First-principles data

With r2SCAN+rVV10, we obtain for SnNiO3(0001) [No. 148] a surface energy σ of 1.20 J/m2. Calculations on NbO2 [No. 139] with r2SCAN+rVV10 yield a mean atomic volume of 13.5 Å3/atom. Measurements on NbO2 (I41/a) find a volume of 11.72 Å³/atom (diffraction). With r2SCAN meta-GGA, we obtain for Al3Re2W2 [No. 139] a crystallographic density D_x of 13.27 g/cm^3, an energy above the convex hull of competing phases of 62 meV/atom, an energy of cohesion of 6.19 eV/atom and a DOS(E_F) of 0.25 per eV per atom. Calculations on WTi2O6 [No. 8] (gap: HSE06, wavelength: 248, period: 100, width: 30, height: 150) with r2SCAN+U with the gap of HSE06, with independent particles yield a film refractive index at 248 nm of 2.27 and a k_film(248 nm) of 1.50. With r2SCAN meta-GGA, we obtain for ordered TiGe0.5Si1.5 [No. 5] an E_form of -0.47 eV/atom. With HSE06 with spin-orbit coupling where it matters, over all directions, we obtain for ordered Sb2Te0.5S2.5 [No. 31] (carriers: electrons) an electron effective mass m* of 0.59 m_0. With r2SCAN meta-GGA, we obtain for Os3CoTa3TiSb4(01-12) [No. 160] (spin-restricted) (remark: may be polar) a surface energy σ of 2.07 J/m2. With r2SCAN meta-GGA, we obtain for AuPd2Ba2 [No. 64] a B_0 of 53 GPa. Calculations on GaNaK2H2F4 [No. 139] with r2SCAN+rVV10 yield an elastic shear modulus of 26 GPa and a Young's modulus of 66 GPa. Calculations on PdSiS3 [C2/m] (wavelength: 443, thickness: 2000, diameter: 50, bias: 3, gap: HSE06, bands: semilocal) with a photodiode's simulation (drift-diffusion, with HSE06's gap and AMSET on r2SCAN's bands) yield a photodiode 3 dB bandwidth of 9.00 GHz, a QE (λ = 443 nm) of 100 %, a η × f_3dB of 8.99 GHz and a saturation photocurrent per unit area of 517.9 A/cm². Calculations on PdNi5S4 [No. 5] with r2SCAN meta-GGA yield a total magnetic moment per atom of 0.00 Bohr magnetons per atom. Calculations on B6As2P [Fddd] with r2SCAN+rVV10 yield a B_0 of 68 GPa. With anisotropic Eliashberg theory in r2SCAN, we obtain for Mo3VTi4C8 [No. 166] a Tc within anisotropic Migdal-Eliashberg theory at the r2SCAN level of 11.4 K. With r2SCAN meta-GGA, we obtain for TiPd2O6 [No. 12] an E_form of -1.37 eV/atom. Calculations on Cd2MgAs2 [No. 142] with HSE06 hybrid DFT yield a calculated E_g of 0.76 eV. Calculations on Lu2CaO4 [No. 10] with HSE06 hybrid DFT yield an E_form of -3.31 eV/atom. With HSE06, with a core hole, we obtain for La16Al15SbO48 [R3] (element: O) a largest O 1s core-level shift between sites in HSE06 of 0.90 eV. With r2SCAN's bands fitted to HSE06's (with spin-orbit coupling), we obtain for Bi4Au3ThLaBa [No. 9] (temperature: 300, bands: hse06, carriers: holes, doping: 19) a HSE06+SOC band gap of the bands used of 0.40 eV. Calculations on Mg6Ca3Si5 [No. 176] with HSE06 hybrid DFT yield a calculated smallest direct gap of 0.75 eV. Calculations on Ni4BaO8 [No. 166] with r2SCAN+U yield a B_0 of 98 GPa. With GGA-PBEsol, we obtain for V2Mo2Fe2Si5 [Ibam] a crystallographic density D_x of 6.67 g/cm^3, an energy above the convex hull of competing phases of 75 meV/atom and a DOS(E_F) of 0.74 per eV per atom. With r2SCAN meta-GGA, we obtain for Zr2YB6 [No. 191] an E_form of -0.93 eV/atom. Calculations on ordered CsBr0.5Cl2.5 [No. 11] with r2SCAN meta-GGA yield an elastic shear modulus of 3 GPa and a Young's modulus of 9 GPa. With r2SCAN with independent particles and HSE06's gap, we obtain for TiMgRb3Br9 [No. 156] a polarization anisotropy of the absorption onset of 0.10 eV, an IPA optical dielectric constant of 3.69, a photovoltaic efficiency limit for an absorber thickness of 500 nm of 14.7 % and a linear absorption coefficient at a wavelength of 589 nm of 0.00 per μm. Calculations on LiGa2SbTe2 [I-4m2] with r2SCAN+rVV10 yield a mean atomic volume of 29.0 Å3/atom. With r2SCAN+D4, we obtain for Hg2Se [Cmcm] a mean atomic volume of 27.7 Å3/atom. With r2SCAN meta-GGA, we obtain for PbNi2Mg [No. 225] a crystallographic density D_x of 9.58 g/cm^3, an energy above the convex hull of competing phases of 147 meV/atom, an energy of cohesion of 3.44 eV/atom and a DOS(E_F) of 0.52 per eV per atom. Calculations on La4Ba3O9 [No. 146] with r2SCAN meta-GGA yield an elastic shear modulus of 31 GPa and a Young's modulus of 84 GPa. With r2SCAN meta-GGA, we obtain for PdFe2(110) [No. 227] a workfunction of 4.17 eV. Calculations on Rb3Au2Br [I4/mmm] with G0W0 with the Bethe-Salpeter equation (from r2SCAN) yield a calculated optical band gap (G0W0-BSE) of 4.00 eV, a lowest G₀W₀-BSE excitation energy at Q = 0 of 4.08 eV and a calculated binding energy of the exciton associated with the optical gap of 0.86 eV. Calculations on CaTe2 [Pnnm] with r2SCAN meta-GGA yield a B_0 of 31 GPa. Calculations on Pd3CuZn5 [I4mm] with r2SCAN, for the best-conducting or the mean polarisation (remark: above a zero of ε1 at 3.88 eV that is too damped to count) yield an energy of the first plasmon for the polarisation of highest conductivity or averaged over polarisations of 12.01 eV.